First-principles data

CaLi2MgO8P2 (P-3, #147)
functional: SevenNet-0 (machine-learned potential)
compression modulus: 86 GPa

Heusler Co2GaMn (Fm-3m, #225)
functional: PBEsol
density of electronic states g(E) within roughly 0.2 eV on either side of the Fermi level: 0.546 states/eV per atom
Fermi velocity averaged over the Fermi surface: 2.048 10⁵ m/s
spin polarization near the Fermi level: 75.79 %
max. atomic spin moment m_s: 2.573 Bohr magnetons
measured: ordered moment 3 μB (L21, for Mn)

GeNi3Pd3Si2 (Pm, #6)
functional: PET-OMat-S (machine-learned potential)
remark: without LO-TO splitting
highest-frequency Γ mode without LO–TO splitting: 391 cm-1

2H-tungsten diselenide (P63/mmc, #194)
functional: HSE06@PBE
calculated energy band gap: 1.38 eV
measured: band gap 1.32 eV (layered bulk crystal, scanning tunnelling spectroscopy)

Sr2Hg4CdAl (R-3m)
functional: PET-OMAD-S (machine-learned potential)
atomic volume: 24.4 A^3/atom

delta-tungsten mononitride, +1.6% biaxial strain in (0001), no Poisson relaxation
functional: PBEsol
mean nearest-neighbour (NN) spacing: 2.205 angstrom
shortest W nearest-neighbour distance: 2.205 angstrom
first-shell W bond distance (max.): 2.205 angstrom

Ge7Ni7PtSi (Cm, #8), +1.6% equibiaxial strain in (001)
functional: PBEsol
length of lattice vector a: 11.72 angstrom
lattice parameter b: 7.019 angstrom
lattice parameter c: 5.271 angstrom
D_calc: 8.754 g/cm³
mean nearest-neighbour (NN) spacing: 2.338 angstrom
shortest Ge nearest-neighbour distance: 2.314 angstrom

LuAgNF (R3m)
functional: PET-MAD-S 1.6+D3(BJ) (machine-learned potential)
C11: 194.4 GPa
C12: 68.03 GPa
C13: 45.37 GPa
C33: 74.44 GPa
C44: -3.62 GPa

AgBr6Li2Sb (Fm-3m, #225)
functional: PBEsol
remark: without LO-TO splitting
highest-frequency Γ mode without LO–TO splitting: 192 cm-1

wurtzite aluminum antimonide, -2.25% biaxial strain in (10-10), no Poisson relaxation
functional: LDA
lowest optical-branch frequency at the BZ center (negative for an imaginary mode): 40.81 cm-1

Bi2STe2, isolated sheet, uniaxial strain ε_xx = +3.6%, x ∥ shortest lattice vector
functional: r2SCAN
harmonic average of the effective mass of holes over crystal directions: 0.267 mₑ
strain energy per atom: 7.845 meV atom⁻¹
σ_2D (uniaxial, tensile positive): 2.188 N/m

HfS4Zr (P-3m1, #164)
functional: PBE+D3(BJ)
remark: without LO-TO splitting
highest-frequency Γ mode without LO–TO splitting: 346 cm-1

SnSi3O8 (P3), +3% biaxial strain in the (0001) plane, other dimensions held
functional: PBE
calculated lowest direct bandgap: 3.503 eV

CNTaTi (R3m, #160)
functional: r2SCAN
heat of formation: -1.27 eV atom⁻¹

AuCa2Ge (Amm2, #38)
functional: PET-OMat-S (machine-learned potential)
atomic volume: 25.1 A^3/atom

Mo2ReS8Sn (P-6m2, #187)
functional: PBE+D3(BJ)
heat of formation: -0.58 eV atom⁻¹

FeGa2Ge2Mo (P-4m2, #115), uniaxial [100] strain of +1.6%
functional: LDA
atomic volume: 15.2 A^3/atom

GeO8SiSn2 (P2, #3)
functional: r²SCAN+rVV10
remark: doubtful
harmonic average of the effective mass of holes over crystal directions: 2.156 mₑ

chromium diselenide, isolated sheet, +4% in-plane uniaxial strain perpendicular to the shortest lattice vector
functional: LDA
work function: 5.73 eV

Pt3PdGeSi3 (Pm)
functional: PBEsol
atomic volume: 15.2 A^3/atom

BaBiMn2Sb (P3m1, #156)
functional: LDA
density of electronic states g(E) within roughly 0.2 eV on either side of the Fermi level: 0.498 states/eV per atom
max. atomic spin moment m_s: 3.423 Bohr magnetons

HfWRu2 (Pmmm)
functional: SevenNet-l3i5 (machine-learned potential)
remark: without LO-TO splitting
highest-frequency Γ mode without LO–TO splitting: 188 cm-1

Cs2NiO2 (I4/mmm, #139), -2.4% equibiaxial strain in (001)
functional: HSEsol
max. atomic spin moment m_s: 1.386 Bohr magnetons

Bi2PdPtSc2 (R3m, #160)
functional: PBE
remark: without LO-TO splitting
highest-frequency Γ mode without LO–TO splitting: 225 cm-1